crystal	space group	case	theory	calculated band gap [eV]	observed
TaIrSi	F-43m	-4.5% uniaxial strain along [111], other dimensions held	DSH	1.13	-
Ba<sub>2</sub>Sb<sub>3</sub>AsBi<sub>2</sub>	P1, triclinic	-	HSE06	0.36	-
MgSrS<sub>2</sub>O<sub>8</sub>	R-3, rhombohedral	-1.5% biaxial strain in the (0001) plane	HSE06	8.22	-
TaAlO<sub>4</sub>	F-43m, cubic	-	DSH	9.53	-
α-GaAgO<sub>2</sub>	-	-	LDA	0.79	band gap 2.5 eV (3-layer polytype, powder, diffuse reflectance)
Mg<sub>3</sub>Zn<sub>2</sub>Te<sub>5</sub>	I-4m2, tetragonal	-	B3PW91	2.89	-
W<sub>2</sub>CdBaO<sub>8</sub>	I-4m2, tetragonal	-	DSH	6.52	-
Pd4Al3In5	P-43m	-	HSE03	0.00	-
TiNa<sub>2</sub>TeO<sub>6</sub>	R3, rhombohedral	-2.4% biaxial strain in the (0001) plane	M05	5.70	-
Cu<sub>2</sub>SrBaS<sub>2</sub>F<sub>2</sub>	P4mm, tetragonal	+1.2% shear strain between [110] and [001]	HSE06	2.90	-
GaNb	Cmmm, orthorhombic	-	HSE06	0.00	-
Al<sub>2</sub>CuRu<sub>3</sub>	P3m1, trigonal	-	r2SCAN+SOC	0.00	-